DFT results

At the HSE06 level, InAlPAs in #115 shows a calculated widest gap near the Fermi level of 1.959 eV and a calculated gap between filled and empty levels of 1.959 eV.
According to r2SCAN, Co substituting for Al in chalcopyrite copper aluminum ditelluride (1 in 8) has a calculated widest gap near the Fermi level of 0.616 eV and a calculated gap between filled and empty levels of 0.000 eV. In experiments on undoped CuAlTe2 (I-42d), the band gap is 2.06 eV.